Computed values

| formula | symmetry | lab value | method | formation energy [eV/atom] |
|---|---|---|---|---|
| BaLa2O2F4 | P4/nmm, #129 | - | r2SCAN+rVV10 | -4.19 |
| LaAl2 (lanthanum dialuminide) | P6/mmm, #191 | LaAl2 (Fd-3m): formation enthalpy = -150.7 kJ/mol | r²SCAN | -0.51 |
| α-calcium pentafluoroaluminate | - | - | r²SCAN | -4.03 |
| BaZnBr4 (barium zinc bromide) | I41/a, #88 | - | r²SCAN | -1.78 |
| LiAg2VO4 (lithium silver vanadium oxide) | Pmn21, #31 | - | r²SCAN | -1.67 |
| K2PdAs2 | Cmcm | - | r2SCAN+rVV10 | -0.61 |
| Lu2AsTe | R-3m, #166 | - | GGA-PBE | -1.33 |
| intermetallic YRhGa | Pnma, #62 | - | GGA-PBE | -0.89 |
| Y2B2Cl | P-6m2, #187 | - | r²SCAN | -1.10 |
| Sr3GdRhO6 (strontium gadolinium rhodium oxide) | R-3c, #167 | - | r²SCAN | -2.78 |
| CaMg2PdSi (calcium magnesium palladium silicide) | I4/mmm, #139 | - | r²SCAN | -0.52 |
| Fe2AlB2 (iron aluminum boride) | Cmmm, #65 | - | r²SCAN | -0.31 |
| PbZn4Sn3O12 (lead zinc tin oxide) | R3, #146 | - | r2SCAN+rVV10 | -1.68 |
| intermetallic CoIrGa2 | Fm-3m, #225 | - | r²SCAN | -0.34 |
| ScRuH (scandium ruthenium hydride) | Pmma, #51 | - | r²SCAN | -0.62 |
| NaTaO3 (sodium tantalate) | R-3, #148 | NaTaO3 (orthorhombic perovskite, Pnma): formation enthalpy = -1378 kJ/mol (powder, 298 K, oxide melt solution calorimetry with thermochemical cycle) | r²SCAN | -2.87 |